Computed values

According to MS-B86bl, tetragonal ordered Si2.5Ge0.5C2 [I-4m2] has a DOS within ~0.2 eV of EF of 0.137 states/eV per atom.
According to rVV10, dehydroxylated pyrophyllite (Al2Si4O11) [P-1] has a unit-cell parameter a of 5.230 Å, a lattice constant b of 5.236 Å, a unit-cell edge length c of 9.475 Å, a volumetric mass density of 2.537 g/cm3, an average nearest-neighbor distance of 1.645 Å and a mean interatomic distance between silicon and its 4 nearest neighbouring atoms of 1.638 Å. As measured, it has a = 5.191 Å (powder X-ray diffraction, on the paper's own axes).
At the r2SCAN level, OsInO4 [P21/c] (remark: doubtful) shows a bulk modulus of 208 GPa.
According to EAM (force field), tetragonal Ti2CuPd5 [I4/mmm] (biaxially strained by -1.2% in the (001) plane) has a mean atomic volume of 15.3 Å3/atom.
At the HSE03 level, tetragonal LiCd2GaS4 [I-42m] ((001) biaxial strain, ε∥ = +3%, ε⊥ = 0) (remark: without LO-TO splitting) shows a highest-frequency Γ mode without LO–TO splitting of 320 cm^-1.
According to PET-MAD-S 1.6 (machine-learned potential), monoclinic ordered AgInS1.5Se0.5 [C2] has a mean atomic volume of 25.4 Å3/atom.
According to r2SCAN, tetragonal LaSc5Al4 [P4/mmm] has a mean atomic volume of 21.5 Å3/atom.
According to r2SCAN, trigonal MoZr2C3 [P3m1] has a lowest q = 0 optical phonon frequency ν_opt (minus sign if imaginary) of 71.09 cm^-1.